Computed values

With GGA-PBEsol, we obtain for Pt2SeTe3 in P-1 a total-energy difference E − E(ordered Cm) of 1.151 meV/atom.
Calculations on tetragonal Al1 Ru2 Ta1 in P4/mmm, tetragonal (+1.8% shear strain between [100] and [001]) with PET-OMat-S (machine-learned potential) (remark: without LO-TO splitting) yield a top zone-centre optical mode of 352 cm-1.
With r²SCAN, we obtain for GeSn2C3 in P3m1 (at 6 GPa) a density of states within about 0.2 eV of the Fermi energy of 0.237 states/eV per atom.
Experiment gives BaFe2S3 (Cmcm) a volume of 21.70 Å³/atom (diffraction). With GGA-PBE, we obtain for BaFe2S3 in Cmcm (remark: doubtful) a cell volume per atom of 20 Å³/atom.
Calculations on triclinic Br7 I1 Ta1 Y1 in P1, triclinic with SevenNet-l3i5+D3(BJ) (machine-learned potential) yield an incompressibility of 12 GPa.
With GGA-PBE, we obtain for monoclinic Nb1 O8 Sc2 Ta1 in P2, monoclinic (remark: doubtful) a mh* (harmonic average over directions) of 2.635 mₑ.
In experiments on unstrained LiTaO3 (R3c), the volume is 10.57 Å³/atom (293 K, diffraction). With GGA-PBE, we obtain for ferroelectric LiTaO₃ in R3c, rhombohedral (+1.2% biaxial strain in the (0001) plane) a cell volume per atom of 11 Å³/atom.
Calculations on cubic Si1 Ta1 in Fm-3m, cubic with GGA-PBEsol yield a ρ of 10.46 g cm⁻³, an average distance from each atom to its closest neighbor of 2.551 Å, a lattice parameter a of 5.101 Å and a mean distance d_avg of the 6 nearest atoms from the Si site of 2.551 Å.
Calculations on rhombohedral Be2 S3 Se2 Zn3 in R3m, rhombohedral with WC (remark: without LO-TO splitting) yield a top zone-centre optical mode of 581 cm-1.
Calculations on rhombohedral In1 O3 Y1 in R32, rhombohedral with DFT-LDA yield a formation energy per atom of -3.0 eV/atom.
Calculations on tetragonal Be2 Ta3 in P4/mbm, tetragonal with r²SCAN yield a density of states within about 0.2 eV of the Fermi energy of 0.711 states/eV per atom.
Calculations on orthorhombic S5 Ta1 V1 in Pmm2, orthorhombic with PET-MAD-S 1.6 (machine-learned potential) (remark: without LO-TO splitting) yield a top zone-centre optical mode of 609 cm-1.
With GW (G0W0 from PBEsol), we obtain for rhombohedral B1 In1 P1 Sb1 in R3m, rhombohedral a calculated lowest direct band-gap energy E_dir of 1.191 eV.
When InN (wurtzite, P63mc) is measured, the bulk modulus is 125 GPa (X-ray diffraction). Calculations on zinc-blende InN with GFN1-xTB (tight binding) yield an incompressibility of 78 GPa.
Calculations on monoclinic S6 Ta2 W1 in Cm, monoclinic (+2.25% biaxial strain in the (001) plane, other dimensions held) with PBE+D3(BJ) yield a density of states within about 0.2 eV of the Fermi energy of 0.548 states/eV per atom, a ΔE vs. the undeformed cell of 14.60 meV/atom and a mean biaxial stress (tension positive) of 5.734 GPa.
As measured, ZnS (Fm-3m) has a bulk modulus of 103.6 GPa (6-coordinate, high-pressure phase). Calculations on rock-salt ZnS in Fm-3m, cubic with CHGNet 0.3.0 (machine-learned potential) yield an incompressibility of 88 GPa.
With MACE-MPA-0 (machine-learned potential), we obtain for hexagonal Mg3 Sr1 in P6₃/mmc, hexagonal (+1.5% biaxial strain in the (0001) plane) a cell volume per atom of 31 Å³/atom.
Calculations on tetragonal Be2 Ge2 Pb1 in P4/nmm, tetragonal (+3% uniaxial strain along [100]) with PW91 (remark: doubtful: the k-mesh, or the interpolation on it, may be too coarse) yield a density of states within about 0.2 eV of the Fermi energy of 0.196 states/eV per atom.
Measurements on ScN (Fm-3m) find a volume of 11.46 Å³/atom (diffraction). With MS2, we obtain for zinc-blende ScN in F-43m a cell volume per atom of 15 Å³/atom.
With PBE+D3(BJ), we obtain for trigonal Cd1 Hg1 Se1 Te1 in P3m1, trigonal (-3% biaxial strain in the (0001) plane) a ΔE vs. the undeformed cell of 13.10 meV/atom and a mean biaxial stress (tension positive) of -2.199 GPa.
With GGA-PBE, we obtain for SnSi3O8 in Pmm2 (+1% uniaxial strain along [001]) a largest Si–ligand distance in the first coordination shell of 1.936 Å and an average strain perpendicular to the loading direction of -0.353 %.
In experiments on Si (Fd-3m), the volume is 20.02 Å³/atom (298 K, diffraction). Calculations on R8 Si with EDIP (force field) (remark: doubtful: it relaxed to a cell whose proportions differ from the given one's by over 8%) yield a cell volume per atom of 19 Å³/atom.
Calculations on SrCu3Ru4O12 in Im-3 with LAK yield a magnetic moment of 0.4 μB/atom.
With GGA-PBE, we obtain for tetragonal Ag6 In1 Zn1 in P4/mmm, tetragonal a formation energy per atom of 0.0 eV/atom.